DFT results

* NaLaTiNbO6 [F-43m]: r2SCAN meta-GGA DOS near E_F (about ±0.2 eV) 0.207 states/eV per atom
* TiV4Si3 [I4/mcm]: DFT-LDA DOS near E_F (about ±0.4 eV) 0.855 states/eV per atom
* Hf2GeO6 [P-3m1]: DFT (PBEsol) (remark: doubtful) m_e* 0.82 m_e
* HfSiO4 [R-3m], +1.5% biaxial strain in the (0001) plane: DFT (PBE) mean atomic volume 23.6 Å³/atom; vs experiment: unstrained HfSiO4 (I41/amd): volume = 10.73 Å³/atom (diffraction)
* yttrium scandium gallium nitride Y2ScGaN4 [R-3m], -4.5% uniaxial strain along [1-100]: r2SCAN meta-GGA mean atomic volume 12.4 Å³/atom
* Ga3Al3NP5 [Pmm2]: PET-OMAD-S (machine-learned potential) formation energy from the elements -0.41 eV atom⁻¹
* Pb2Si3C4Ge [P3m1]: rev-vdW-DF2 formation energy from the elements 0.33 eV atom⁻¹
* GeS, free-standing 2D crystal, +1.5% biaxial strain in its plane: DFT (PBE) mean nearest-neighbour (NN) spacing 2.419 angstrom, vertical height h between the lowest and highest atoms 2.544 angstrom, min. S–1NN distance 2.419 angstrom, largest S–ligand distance in the first coordination shell 2.479 angstrom
* rock-salt TiN [Fm-3m], +2% biaxial strain in the (001) plane: PET-MAD-S 1.6 (machine-learned potential) E_strain 13.48 meV atom⁻¹, mean in-plane stress σ_∥ (positive = tensile) 10.77 GPa
* Cd3ZnS3Se [Pm], +2.25% uniaxial strain along [010]: DFT (PBEsol) m_e* 0.11 m_e
* L12 Pt3Zn: DFT (PBE) intraband plasma frequency ω_p (isotropic average) 6.291 eV, direction-averaged ρλ 6.799 10⁻¹⁶ Ω m², polycrystalline Poisson's ratio ν (Hill average) 0.353, v_L (polycrystal) 4.139 km s⁻¹, transverse acoustic velocity v_T in polycrystalline form 1.971 km s⁻¹, Debye characteristic temperature from elastic data 266.8 K
* BiSbO4 [Cmmm], +2.4% uniaxial strain along [010], other dimensions held: DFT (PBE) static dielectric constant ε_0 31.6; vs experiment: unstrained BiSbO4 (C2/c): static permittivity = 20.1 (powder, dielectric measurement at 1 MHz)
* palladium bromide PdBr2 [C2/c], +2.4% shear strain between [001] and [010]: PBE0@PBE calculated minimum vertical band gap 2.962 eV
* SiGeO4 [F-43m]: GW (G₀W₀@PBE) calculated minimum vertical band gap 7.325 eV
* cadmium zinc tin oxide CdZnSn2O6 [R3], +0.5% biaxial strain in the (0001) plane: DFT (PBEsol) calculated bandgap 1.14 eV
* magnesium iron oxide MgFeO3 [R-3], -1% biaxial strain in the (0001) plane: DFT (PBE) DOS spin polarization near E_F -100 %, highest spin magnetic moment among all atomic sites 1.602 μ_B, E_strain 2.029 meV atom⁻¹, mean in-plane stress σ_∥ (positive = tensile) -3.586 GPa
* Sr2AlTaO6 [P4/mmm]: MACE-MPA-0 (machine-learned potential) mean atomic volume 12.4 Å³/atom
* indium gallium selenide In3GaSe4 [Cmmm], -1.5% uniaxial strain along [001]: r2SCAN meta-GGA mean atomic volume 24.3 Å³/atom
* thorium silicide Th3Si2 [P4/mbm], +2% biaxial strain in the (100) plane: SevenNet-l3i5 (machine-learned potential) E_strain 8.104 meV atom⁻¹, mean in-plane stress σ_∥ (positive = tensile) 2.479 GPa
* aluminum telluride Al2Te3 [R3]: PET-OMAD-S (machine-learned potential) mean atomic volume 30.9 Å³/atom
* sodium bismuth niobium oxide NaBi2NbO6 [P4mm]: DFT (PBE) reciprocal of the direction-averaged inverse hole effective mass 1.109 m_e
* TaNi2 [I4/mmm]: PW91 DOS near E_F (about ±0.2 eV) 0.453 states/eV per atom, mean Fermi speed 4.085 10⁵ m/s
* In2PAs [P-4m2], +2.4% shear strain between [110] and [001]: DFT (PBEsol) lowest zone-center optical phonon frequency (negative if imaginary) 55.78 cm-1
* ZrTiTe4, sheet: r²SCAN+D3(BJ)-ATM work function 4.94 eV
* RuCoNiAl6 [P3m1]: DFT (PBEsol) DOS near E_F (about ±0.2 eV) 0.521 states/eV per atom
* GaAlNAs [Pmm2]: r2SCAN meta-GGA DOS near E_F (about ±0.2 eV) 0.133 states/eV per atom
* Sr-Zr-Fe compound SrZrFe4 [F-43m], at 12 GPa: r2SCAN meta-GGA net magnetization 1.24 μ_B/atom
* lanthanum manganese aluminum oxide La2MnAlO6 [P4/mmm]: DFT (PBE) net magnetization 0.33 μ_B/atom
* bismuth ruthenium iron oxide Bi2RuFeO6 [P4/mmm]: DFT-LDA net magnetization 0.53 μ_B/atom
* mercury chloride HgCl [I4/mmm], +1% biaxial strain in the (100) plane: r2SCAN meta-GGA (remark: doubtful) reciprocal of the direction-averaged inverse hole effective mass 1.410 m_e
* β-SiC, -1% biaxial strain in the (001) plane: DFT (PBE) E_strain 2.860 meV atom⁻¹, mean in-plane stress σ_∥ (positive = tensile) -4.497 GPa
* lanthanum nickel zinc silicide LaNi2ZnSi [I4mm]: DFT (PBE) formation energy from the elements -0.54 eV atom⁻¹